DFT results

Within HSE06 hybrid DFT, tetragonal As2 Ba1 Ir1 Ru1 (I-4m2) (remark: without LO-TO splitting) is found to have a highest optical phonon frequency at Γ of 268 cm^-1.
orthorhombic Ag1 Au1 Ca1 Cd1 Mg1 (C222_1) was studied in DFT (PBEsol), where its density of electronic states g(E) within roughly 0.2 eV on either side of the Fermi level equals 0.492 states/eV per atom.
Within MACE-MPA-0 (machine-learned potential), LiIrSSe (R3m) is found to have a lowest optical-branch frequency at the BZ center (negative for an imaginary mode) of -97.92 cm^-1.
Within DFT-LDA, half-Heusler TiIrAs (F-43m) (remark: without LO-TO splitting) is found to have a highest optical phonon frequency at Γ of 260 cm^-1.
trigonal Al2 Ba1 Hg2 Mg1 (P-3m1) was studied in r2SCAN meta-GGA, where its ΔHf equals -0.3 eV atom⁻¹.
rhombohedral F1 N1 Sr2 (R-3m) was studied in r2SCAN meta-GGA (remark: without LO-TO splitting), where its highest optical phonon frequency at Γ equals 431 cm^-1.
Within PET-OMat-S (machine-learned potential), monoclinic N1 P1 Sr3 (Cm) (remark: doubtful: the cell and its end members may not have kept one structure) is found to have a ΔE_mix vs. C2/m Sr3N2 and C2/m Sr3P2 of 79.40 meV per atom.
Within PET-OMAD-S (machine-learned potential), cubic Cu3 Ru1 Sc4 (Im-3m) is found to have a bulk modulus of 105 GPa.
tetragonal Mg1 S4 Zn3 (P-4m2) was studied in r2SCAN meta-GGA, where its mean atomic volume equals 20 Å³/atom.
Within r2SCAN meta-GGA, Mg3CuO4 (Pm-3m) is found to have a D_calc of 4.500 g/cc, an average nearest-neighbour interatomic distance of 2.099 Å, a lattice constant a of 4.198 Å and an average nearest-neighbor distance at the 6-coordinate Cu site of 2.099 Å.
Within DFT (PBEsol), cubic F6 Mg1 Ti1 (Fm-3m) is found to have a polycrystalline shear modulus in the Voigt-Reuss-Hill approximation of 41.12 GPa, a Young's modulus (Voigt–Reuss–Hill average) of 105.5 GPa, a C11 of 198.1 GPa, a C12 of 22.14 GPa and a C44 of 23.33 GPa.
orthorhombic Cd3 Hg2 S1 Se4 (Imm2) was studied in r2SCAN meta-GGA, where its Debye temperature from elastic constants equals 168.6 K.
Ta2TiSi2C5 (P3m1) (-4.5% biaxial strain in the (11-20) plane, other dimensions held) was studied in rMS-RPBEl, where its density of electronic states g(E) within roughly 0.2 eV on either side of the Fermi level equals 0.284 states/eV per atom.
rhombohedral N2 Zr3 (R-3m) (+2.4% axial strain in the [1-100] direction) was studied in r2SCAN meta-GGA, where its mean transverse normal strain equals -0.517 %.
hexagonal Co1 Ir1 Nb1 (P6_3/mmc) was studied in HSE06 hybrid DFT, where its ΔHf equals -0.3 eV atom⁻¹.
Within DFT (PBEsol), Pd5InP (P4/mmm) (on the lattice of Ni5InP) is found to have a ρ(300 K) of 6 μΩ-cm.
triclinic C4 Cs1 N3 (P-1) was studied in DFT-LDA, where its mh* (harmonic average over directions) equals 3.507 mₑ.
Within PET-MAD-S 1.6+D3(BJ) (machine-learned potential), rhombohedral Be3 S3 Se1 Zn1 (R3m) is found to have a ΔHf of -1.1 eV atom⁻¹.
Within HSE06 hybrid DFT, rhombohedral Bi1 Cd4 P2 Rb1 (R-3m) is found to have a mean atomic volume of 28 Å³/atom.
Within PET-MAD-S 1.6 (machine-learned potential), RbBrCl2 (R-3m) is found to have a ΔHf of -1.3 eV atom⁻¹. Experimentally, RbBrCl2 (phase not stated) has a formation enthalpy of -116.2 kcal/mol (298 K).
Within rSCAN, C40 CrSi2 ((0001)-plane biaxial strain: -3%) is found to have a computed band gap of 0.6 eV. When unstrained CrSi2 (C40, P6222) is measured, the band gap is 0.35 eV (thermal gap, resistivity and Hall effect).
AgTlSSe (I212121) was studied in DFT (PBEsol), where its mean atomic volume equals 27 Å³/atom.
Within DFT (PBEsol), rhombohedral La1 Li1 Te2 (R-3m) is found to have a C13 of 21.78 GPa, a C33 of 46.75 GPa, a C44 of 14.72 GPa, a polycrystalline Poisson's ratio ν (Hill average) of 0.285, an isotropic aggregate VP of 3.171 km s⁻¹ and a transverse acoustic velocity vT in polycrystalline form of 1.740 km s⁻¹.
orthorhombic Br5 Ca2 I1 K2 (Amm2) was studied in HSE06 hybrid DFT, where its ΔHf equals -2.1 eV atom⁻¹.
Within HSE06+D3(BJ), SbSeBr (P3m1) (on the lattice of SbSeCl) is found to have a computed band gap of 1.1 eV. Experimentally, unstrained SbSeBr (Pnma) has a band gap of 1.92 eV (single crystal, photoconductivity spectrum).
trigonal Al2 C3 Ta1 (P-3m1) ((10-10)-plane biaxial strain: -2%) was studied in MACE-MPA-0 (machine-learned potential) (remark: without LO-TO splitting), where its highest optical phonon frequency at Γ equals 610 cm^-1.
Within HSE06 hybrid DFT, Ba4TeSI2 (P2/m) (remark: without LO-TO splitting) is found to have a highest optical phonon frequency at Γ of 188 cm^-1.
hexagonal B1 P1 (P-6m2) (-2% axial strain in the [1-100] direction) was studied in r2SCAN+rVV10, where its strain-induced change in total energy equals 8.075 meV per atom and its tension-positive uniaxial stress equals -7.907 GPa.
Within HSEsol, orthorhombic Al2 Cu1 Pt4 Zn1 (Cmmm) is found to have a lowest optical-branch frequency at the BZ center (negative for an imaginary mode) of 32.31 cm^-1.
Within DFT (PBEsol), trigonal F6 Li1 Na1 Sn1 (P312) is found to have a CBM effective mass of 0.72 mₑ.
rock salt NbC was studied in BLYP, where its mean atomic volume equals 12 Å³/atom. Measurements on it find a volume of 11.16 Å³/atom (diffraction).
Within HSE06 hybrid DFT, orthorhombic Cd4 Se2 Te3 Zn1 (Imm2) (remark: without LO-TO splitting) is found to have a highest optical phonon frequency at Γ of 188 cm^-1.